Computed values

Task: estimate the rev-vdW-DF2 result for WSe3 (P4/ncc).
Answer: volume per atom 29.5 A^3/atom

Q: What does PET-MAD-S 1.6 (machine-learned potential) give for In7GaP4As4 (#25)?
A: The volume per atom is 26.3 A^3/atom.

Q: What does CHGNet 0.3.0 (machine-learned potential) give for TaRuS4 (P21/c) (at 5 GPa)?
A: The volume per atom is 16.3 A^3/atom.

Q: What does DFT-PBEsol give for Gd2O2Se (P-3m1)?
A: The volume per atom is 17.5 A^3/atom.
In the lab, it shows a volume of 17.81 Å³/atom (diffraction).

Q: What does DFT-r2SCAN give for InAlO3 (R32)?
A: The volume per atom is 10.5 A^3/atom.

Task: estimate the DFT (LDA) result for ZnSnO2 (#129).
Answer: volume per atom 13.5 A^3/atom

Task: estimate the DFT-PBE result for BaTi2HfO6 (#123).
Answer: volume per atom 12.1 A^3/atom

Task: estimate the DFT-PBE result for Cd2Cl3Br (#187).
Answer: volume per atom 31.8 A^3/atom

Q: What does DFT (LDA) give for W4SeTe7 (#156)?
A: The volume per atom is 23.3 A^3/atom.

Task: estimate the PBEsol+D3 result for Cd2SSe (P-6m2) (+2.4% biaxial strain in the (0001) plane).
Answer: volume per atom 21.3 A^3/atom

Task: estimate the DFT-PBE result for In3AlN4 (#160) (+1.6% (0001) biaxial strain).
Answer: volume per atom 15.0 A^3/atom

Q: What does PBE+U give for LaPd2As2 (P4/mmm)?
A: The volume per atom is 20.2 A^3/atom.

Task: estimate the DFT (LDA) result for MoSTe (#160) (+1.5% (0001) biaxial strain).
Answer: volume per atom 20.8 A^3/atom

Task: estimate the PBE+D3(BJ) result for Hf4S5SeTe2 (#156) (P = 2 GPa).
Answer: volume per atom 22.3 A^3/atom

Q: What does MACE-MPA-0 (machine-learned potential) give for sederholmite (NiSe)?
A: The volume per atom is 15.6 A^3/atom.
In the lab, NiSe (P63/mmc) shows a volume of 15.51 Å³/atom (diffraction).

Q: What does DFT (LDA) give for MgZn2O3 (P3m1) (+3% biaxial strain in the (10-10) plane)?
A: The volume per atom is 11.8 A^3/atom.

Task: estimate the DFT-PBEsol result for LaCuOSe (#129) (-0.8% (001) biaxial strain).
Answer: volume per atom 17.3 A^3/atom
As measured, unstrained LaCuOSe (P4/nmm) has a volume of 18.19 Å³/atom (diffraction).

Task: estimate the DFT-PBEsol result for TaP (#109).
Answer: volume per atom 15.4 A^3/atom

Q: What does DFT-PBE give for Co4HfZrSi4 (C2/m) (-2.4% biaxial strain in the (001) plane)?
A: The volume per atom is 13.1 A^3/atom.

Q: What does DFT-r2SCAN give for InGaTe2 (I4/mcm) (at 4 GPa, started as I4/mcm)?
A: The volume per atom is 27.3 A^3/atom.

Q: What does DFT-PBE give for PdNi (#187) (NM calculation)?
A: The volume per atom is 13.3 A^3/atom.

Task: estimate the DFT-PBE result for Ga2TeS (#46).
Answer: volume per atom 26.6 A^3/atom

Task: estimate the MACE-MPA-0 (machine-learned potential) result for Ba3ZrTi2O9 (#99) (+2% uniaxial deformation along [100]).
Answer: volume per atom 14.1 A^3/atom

Q: What does DFT-PBEsol give for In3Ag5O4 (#8)?
A: The volume per atom is 18.5 A^3/atom.